HSE gives a Zn-on-Ga substitution (5-fold site) in Sr3Mg3Ga8 [C2/m] (1 in every 16 substituted) a density of states within about 0.4 eV of the Fermi level of 0.252 states/eV per atom.
r²SCAN predicts that the (010) surface of Ni2InTe [Pbcm] (10.2 Å film) has a density of states within about 0.2 eV of the Fermi level of 0.619 states/eV per atom.
HSE gives the Sr2AuSb(110) surface [Fm-3m] (thickness t = 13.7 Å) a mean distance to the nearest neighbour of 3.334 Å, a distance between the film's outermost nuclei of 11.22 Å and a shortest distance between two atoms of 3.267 Å.
PET-OMAD-S (machine-learned potential) gives the MgZr5Zn4(101) surface [P4/mmm] (thickness t = 13.0 Å) a surface energy of 1.7 J/m².
LDA gives the (11-20) surface of MoZnInF6 [P312] (11.0 Å film) a net moment of 0.3 μB per atom.
GGA-PBEsol predicts that a (11-20) film of Mo2C (about 10 Å thick, with Ti for the outermost Mo) has a theoretical band gap of 0.0 eV.
HSE gives Cr substituting for W in WMoS2Se2 [Pmn21] (1 in 4) a theoretical widest gap near the Fermi level of 1.199 eV and a theoretical gap between filled and empty levels of 1.199 eV. In the lab, WMoS2Se2 (alloy, P63/mmc) shows an optical gap of 1.74 eV (nanostructure, UV-Vis absorbance).
HSE gives FeCo5 [P4/mmm] a net moment of 2.0 μB per atom.
HSE06+D3 gives a freestanding sheet of Pt2S3Se [P2_1/m] (2-layer stack) a theoretical smallest direct gap of 1.929 eV.
GGA-PBEsol gives a B-on-C substitution in BaZnCO3F2 [P6_3/m] (16.7% B doping) a net spin moment of the cell of 1 μB and a largest spin moment on one atom of 0.163 μB.
HSE06+D3(BJ) predicts that VSn2TaSe8 [P2/m] has a theoretical band gap of 0.0 eV.
GGA-PBEsol predicts that AcZn2VN4 [I-42m] has a volume of 13 Å³ per atom.
MS-B86bl gives the AgInSn2(110) surface [P4/mmm] (thickness t = 9.3 Å) a work function of 3.9 eV.
GGA-PBEsol predicts that HfIn7Bi8 [C2] (well-separated dopants) (remark: doubtful) has an interaction energy of the pair (negative for attraction) of -0.082 eV.
r²SCAN gives the Ca2Ni2Ga3(100) surface [C2/m] (thickness t = 13.4 Å) a mean distance to the nearest neighbour of 2.524 Å, a distance between the film's outermost nuclei of 11.72 Å and a shortest distance between two atoms of 2.388 Å.
r²SCAN gives a neutral vacancy on the Al sublattice (site 3 of 3) in In4Al3P5Sb2 [Cm] (42-atom simulation cell, with respect to the elemental phases) (remark: doubtful) a defect formation energy of 3.5 eV.
EAM (force field) gives the Ti3Cu2(101) surface [I4/mmm] (thickness t = 12.0 Å) a surface energy of 1.7 J/m².
mBEEF predicts that a Bi-on-Sb substitution in In4GaP3Sb2 [F222] (1 in every 6 substituted) has a theoretical gap between filled and empty levels of 0.000 eV.
r²SCAN predicts that a neutral vacancy on the Mo sublattice in Mo3Se3I [R-3] (supercell of 28 atoms) (remark: doubtful: the average over energy may be far from the value at the Fermi level itself, and can even change the other way) has a density of states within about 0.4 eV of the Fermi level of 0.409 states/eV per atom.
BLYP gives Sn substituting for Ga (site 2 of 2) in Sr5Ga2Bi [I4/mcm] (25% Sn) a density of states within about 0.4 eV of the Fermi level of 0.742 states/eV per atom.
HSE gives a Si-on-Al substitution in Ta3Ru4Al [P4/mmm] (1 in every 4 substituted) a density of states within about 0.4 eV of the Fermi level of 0.341 states/eV per atom.
GGA-PBEsol predicts that a neutral native I interstitial in Zn3AsBr2I [Pm] (28-atom simulation cell, with respect to the elemental phases) has a defect formation energy of 0.9 eV.
LDA predicts that Al5P4As [Cm] (remark: doubtful) has a mean electron mass of 0.32 electron masses.
HSE predicts that a Ge-on-N substitution (next to 3 Al and 1 In) in InAl4N5 [I-4] (1 in every 20 substituted) has a theoretical widest gap near the Fermi level of 1.277 eV, a theoretical gap between filled and empty levels of 1.013 eV, a net spin moment of the cell of 1 μB and a largest spin moment on one atom of 0.236 μB. Experiment gives Al0.8In0.2N (alloy, P63mc) a band gap of 4.44 eV (film, in the basal plane, 300 K, spectroscopic ellipsometry).